Computed values

In2NBi (P4/nmm, tetragonal), on the lattice of La2NBi by PBEsol+SOC -> density of states N(E) averaged over approximately EF ± 0.2 eV 0.536 states/eV per atom
Rh3Co (Pm-3m), -1.5% uniaxial strain along [110] by PBEsol -> cell volume per atom 12.8 Å³ per atom
CdAg2SiO4 (I-4, tetragonal) by LDA -> cell volume per atom 12.5 Å³ per atom
CdPb3S4 (Imma, orthorhombic) by MACE-MPA-0 (machine-learned potential) -> ΔEf -0.52 eV per atom
CdK2 (P6/mmm, hexagonal) by r2SCAN -> cell volume per atom 42.6 Å³ per atom
Al4NiRh2 (R-3m, rhombohedral) by PET-OMat-S (machine-learned potential) -> isotropic shear modulus μ (Hill approximation) 65.13 GPa, Young's modulus E in the Hill approximation 170.5 GPa, stiffness matrix element C11 247.8 GPa, stiffness matrix element C12 105.8 GPa, stiffness matrix element C13 101.7 GPa, stiffness matrix element C33 227.4 GPa
C26H12Se8 (P-1), on the lattice of C26H12S8 by HSE12 -> theoretical min. direct gap 2.066 eV, hole eff. mass (directional harmonic avg.) 0.785 m_0
In2Al2NAs3 (P3m1), on the lattice of In2Ga2NAs3 by r2SCAN -> average nearest-neighbor distance ⟨dNN⟩ 2.378 Å, average Al-site bond length (4 nearest neighbors) 2.403 Å
GaNiF5 (Immm, orthorhombic), on the lattice of ZnGaF5 by r2SCAN (remark: doubtful) -> hole eff. mass (directional harmonic avg.) 8.537 m_0
RuMo4Ni (P3m1), at 5 GPa by r2SCAN -> theoretical band gap 0.00 eV
In2Li3 (R-3m, rhombohedral), -1% biaxial strain in the (0001) plane by r2SCAN -> density of states N(E) averaged over approximately EF ± 0.2 eV 0.194 states/eV per atom, energy relative to the unstrained structure 1.711 meV atom⁻¹, average in-plane stress (tensile positive) -1.098 GPa
Sc6Zn6In2Sn (C2/m) by PBEsol -> cell volume per atom 18.7 Å³ per atom
As (Pm-3m) by SCAN+rVV10 -> theoretical band gap 0.00 eV; vs measured: As (amorphous): band gap 1.18 eV (300 K)
TiAgGa (P63/mmc), +1.5% biaxial strain in the (0001) plane by optB88-vdW -> density of states N(E) averaged over approximately EF ± 0.2 eV 0.911 states/eV per atom
ordered CuGa2S3I0.5Br0.5 (P1, triclinic), at 3 GPa by r2SCAN (remark: doubtful) -> effective mass of electrons 0.27 m_0
C18H4F4N4S4 (P-1), at 4.5 GPa by HSE06+D3 -> a 4.079 Å, unit-cell parameter b 6.149 Å, lattice constant c 14.46 Å, density 2.283 g/cm^3, average nearest-neighbor distance ⟨dNN⟩ 1.314 Å, shortest H–X distance (X in the first shell) 1.074 Å; vs measured: C18H4F4N4S4 (P-1): a = 3.855, b = 6.64, c = 16.61 Å (single crystal, single-crystal X-ray diffraction, on the paper's own axes)